First-principles data

Q: What does r2SCAN give for RbBaPO4 (rubidium barium phosphate) (Pnma)?
A: The G is 29.9 GPa, the elastic modulus (E) is 76.9 GPa, the Poisson coefficient is 0.28, the volumetric mass density is 4.66 g/cm³, the bulk modulus (K) is 59.3 GPa and the elastic anisotropy (universal index) is 0.03.

Task: estimate the r2SCAN result for MgZrAu4 (Cmmm).
Answer: G 46.1 GPa, elastic modulus (E) 124 GPa, Poisson coefficient 0.35, volumetric mass density 13.8 g/cm³, bulk modulus (K) 136 GPa and elastic anisotropy (universal index) 2.2

Q: What does r2SCAN give for AlBC (P-6m2)?
A: The G is 176 GPa, the elastic modulus (E) is 400 GPa, the Poisson coefficient is 0.14, the volumetric mass density is 2.88 g/cm³, the bulk modulus (K) is 168 GPa and the elastic anisotropy (universal index) is 0.90.

Q: What does r²SCAN+rVV10 give for Sn2P2Se6 (P21/c)?
A: The G is 14.7 GPa, the elastic modulus (E) is 37.0 GPa, the Poisson coefficient is 0.26, the volumetric mass density is 4.97 g/cm³, the bulk modulus (K) is 24.9 GPa and the elastic anisotropy (universal index) is 1.5.
In experiments on Sn2P2Se6 (P21/c), the density is 5.056 g/cm³ (single crystal, calculated from X-ray cell).

Q: What does r2SCAN give for TiNbSi (P-62m)?
A: The G is 97.1 GPa, the elastic modulus (E) is 246 GPa, the Poisson coefficient is 0.27, the volumetric mass density is 5.90 g/cm³, the bulk modulus (K) is 178 GPa and the elastic anisotropy (universal index) is 0.12.

Q: What does r2SCAN give for CaMgPtGa (Cmc21)?
A: The G is 26.6 GPa, the elastic modulus (E) is 69.6 GPa, the Poisson coefficient is 0.31, the volumetric mass density is 6.63 g/cm³, the bulk modulus (K) is 58.7 GPa and the elastic anisotropy (universal index) is 1.7.

Task: estimate the r²SCAN+rVV10 result for AgBiO2 (P2_1/m).
Answer: G 15.7 GPa, elastic modulus (E) 42.4 GPa, Poisson coefficient 0.35, volumetric mass density 8.64 g/cm³, bulk modulus (K) 42.0 GPa and elastic anisotropy (universal index) 2.2

Task: estimate the r2SCAN result for Li4FeN2 (P-1).
Answer: G 25.6 GPa, elastic modulus (E) 65.7 GPa, Poisson coefficient 0.28, volumetric mass density 2.21 g/cm³, bulk modulus (K) 48.8 GPa and elastic anisotropy (universal index) 1.9

Q: What does r2SCAN give for M'-yttrium tantalate (P2/c)?
A: The G is 76.4 GPa, the elastic modulus (E) is 197 GPa, the Poisson coefficient is 0.29, the volumetric mass density is 7.53 g/cm³, the bulk modulus (K) is 150 GPa and the elastic anisotropy (universal index) is 0.36.
Measurements on YTaO4 (M' monoclinic, P2/c) find a density of 7.55 g/cm³ (lightly doped phosphor). Measurements on YTaO4 (P2/c) find a Young's modulus of 182 GPa (film, nanoindentation).

Q: What does r2SCAN give for FePd5Cu4 (P4/mmm)?
A: The G is 49.4 GPa, the elastic modulus (E) is 136 GPa, the Poisson coefficient is 0.37, the volumetric mass density is 10.5 g/cm³, the bulk modulus (K) is 175 GPa and the elastic anisotropy (universal index) is 6.1.

Q: What does r2SCAN give for CrVO4-type thallium(III) phosphate?
A: The G is 36.5 GPa, the elastic modulus (E) is 94.1 GPa, the Poisson coefficient is 0.29, the volumetric mass density is 6.31 g/cm³, the bulk modulus (K) is 69.6 GPa and the elastic anisotropy (universal index) is 0.49.

Task: estimate the r2SCAN result for SrHfSiO5 (C2/c).
Answer: G 57.5 GPa, elastic modulus (E) 149 GPa, Poisson coefficient 0.30, volumetric mass density 5.81 g/cm³, bulk modulus (K) 118 GPa and elastic anisotropy (universal index) 2.8

Q: What does r2SCAN give for SrGe7P12 (R-3)?
A: The G is 35.4 GPa, the elastic modulus (E) is 85.7 GPa, the Poisson coefficient is 0.21, the volumetric mass density is 3.74 g/cm³, the bulk modulus (K) is 49.1 GPa and the elastic anisotropy (universal index) is 0.37.

Q: What does r2SCAN give for LaPd (Pnma)?
A: The G is 17.8 GPa, the elastic modulus (E) is 49.5 GPa, the Poisson coefficient is 0.39, the volumetric mass density is 7.98 g/cm³, the bulk modulus (K) is 71.7 GPa and the elastic anisotropy (universal index) is 0.48.

Task: estimate the r2SCAN result for SrGe3 (I4/mmm).
Answer: G 34.4 GPa, elastic modulus (E) 84.0 GPa, Poisson coefficient 0.22, volumetric mass density 5.57 g/cm³, bulk modulus (K) 50.2 GPa and elastic anisotropy (universal index) 0.13

Q: What does r²SCAN+rVV10 give for Eu4OI6 (P63mc)?
A: The G is 14.0 GPa, the elastic modulus (E) is 36.4 GPa, the Poisson coefficient is 0.30, the volumetric mass density is 6.25 g/cm³, the bulk modulus (K) is 30.8 GPa and the elastic anisotropy (universal index) is 0.04.

Q: What does r2SCAN give for Y5RhAu2 (Pbam)?
A: The G is 22.0 GPa, the elastic modulus (E) is 60.0 GPa, the Poisson coefficient is 0.36, the volumetric mass density is 7.74 g/cm³, the bulk modulus (K) is 70.2 GPa and the elastic anisotropy (universal index) is 0.73.

Task: estimate the r2SCAN result for La4CoSn2 (P2_1/m).
Answer: G 18.4 GPa, elastic modulus (E) 48.2 GPa, Poisson coefficient 0.31, volumetric mass density 6.47 g/cm³, bulk modulus (K) 40.9 GPa and elastic anisotropy (universal index) 2.2

Task: estimate the r²SCAN+U result for Ca2MnAlO6 (P2_1/c).
Answer: G 100 GPa, elastic modulus (E) 255 GPa, Poisson coefficient 0.27, volumetric mass density 4.16 g/cm³, bulk modulus (K) 187 GPa and elastic anisotropy (universal index) 0.01

Q: What does r²SCAN+U give for BaMn6O12 (C2/m)?
A: The G is 47.6 GPa, the elastic modulus (E) is 129 GPa, the Poisson coefficient is 0.35, the volumetric mass density is 5.17 g/cm³, the bulk modulus (K) is 131 GPa and the elastic anisotropy (universal index) is 4.1.

Q: What does r2SCAN give for Y3Ni4Zn2 (C2/m)?
A: The G is 34.1 GPa, the elastic modulus (E) is 91.8 GPa, the Poisson coefficient is 0.35, the volumetric mass density is 6.68 g/cm³, the bulk modulus (K) is 99.0 GPa and the elastic anisotropy (universal index) is 0.71.

Task: estimate the r²SCAN+rVV10 result for orthorhombic silicon diphosphide (Pnma).
Answer: G 24.7 GPa, elastic modulus (E) 59.0 GPa, Poisson coefficient 0.20, volumetric mass density 2.42 g/cm³, bulk modulus (K) 26.0 GPa and elastic anisotropy (universal index) 3.5
Experiment gives SiP2 (phase not stated) a bulk modulus of 128.4 GPa (298 K).

Task: estimate the r2SCAN result for LaCuSi (I41md).
Answer: G 40.3 GPa, elastic modulus (E) 105 GPa, Poisson coefficient 0.30, volumetric mass density 5.97 g/cm³, bulk modulus (K) 85.8 GPa and elastic anisotropy (universal index) 0.03

Task: estimate the r2SCAN result for ZrRhCuIn (F-43m).
Answer: G 45.2 GPa, elastic modulus (E) 123 GPa, Poisson coefficient 0.37, volumetric mass density 9.22 g/cm³, bulk modulus (K) 154 GPa and elastic anisotropy (universal index) 0.96